formula & space group & system & lab value & functional & remark & result \\
\hline
cobalt pyroborate (Co$_{2}$B$_{2}$O$_{5}$) & P-1, No. 2 & - & - & DFT-PBEsol & doubtful & theoretical widest band gap in the vicinity of the Fermi level 0.303 eV \\
ordered Mg$_{0.5}$Hg$_{0.5}$S & - & (010)-oriented film, thickness ≈ 9 Å, indices referred to the ordered cell, Zn substituted for the outermost Hg & - & DFT-PBEsol & - & valence band maximum below the vacuum level 6.07 eV \\
HfZr2Pt4Sb4 & I-42m & neutral Hf interstitial, 33-atom cell, from the pure elements & - & hybrid DFT (HSE06) & doubtful: it includes the strain energy of another functional's geometry & E$_{form}$ 1.05 eV \\
NaLi$_{2}$AgI$_{4}$ & I-42m, No. 121 & - & - & hybrid DFT (HSE06) & - & theoretical direct gap E$_{g}$,dir 4.270 eV \\
CaPt$_{2}$GaSi & P4/nmm, No. 129 & - & - & PET-MAD-S 1.6 (machine-learned potential) & without LO-TO splitting & highest-frequency Γ mode without LO–TO splitting 365 cm⁻¹ \\
CrB-type manganese monoboride & - & (100) slab, thickness t = 8.7 Å & - & PBEsol+SOC & - & density of states within about 0.2 eV of the Fermi energy 0.749 states/eV per atom; maximum spin magnetic moment on a single atom 3.118 μB; maximum absolute local orbital moment 0.015 μB \\
ScPd$_{2}$Sn & P6$_{3}$/mmc, No. 194 & - & ScPd2Sn (Fm-3m): volume = 17.19 Å³/atom (diffraction) & PET-MAD-S 1.6 (machine-learned potential) & - & V/N 18.5 Å³/atom \\
Au2Ag3 & C2/m & (001) surface, 13.6 Å film & - & r2SCAN+SOC & - & density of states within about 0.2 eV of the Fermi energy 0.259 states/eV per atom \\
Zr$_{3}$SnO$_{8}$ & P-43m, No. 215 & - & - & G0W0+BSE & - & ground-state direct-exciton binding energy 0.501 eV; spectral position of the lowest-energy bright exciton 5.313 eV; refractive index at 589 nm including excitonic effects 2.347 \\
Sr$_{3}$Cu$_{2}$In$_{4}$ & C2/m, No. 12 & (110) slab, thickness t = 17.2 Å & - & PET-MAD-S 1.6 (machine-learned potential) & doubtful: the cells may differ in a second way, such as a distortion that only some of them made, so their differences needn't come from the stated change & surface energy 0.64 J/m2 \\
YScN$_{2}$ & C2/m, No. 12 & neutral point defect $\mathrm{V_{Y}}$ (site 1 of 2), 32-atom supercell, referenced to the pure elements & - & hybrid DFT (HSE06) & doubtful: it includes the strain energy of another functional's geometry & E$_{form}$ 10.67 eV \\
ZrTaC2 & P4/nmm & (100) surface, 8.0 Å film & - & DFT (r2SCAN) & - & density of states within about 0.2 eV of the Fermi energy 0.284 states/eV per atom \\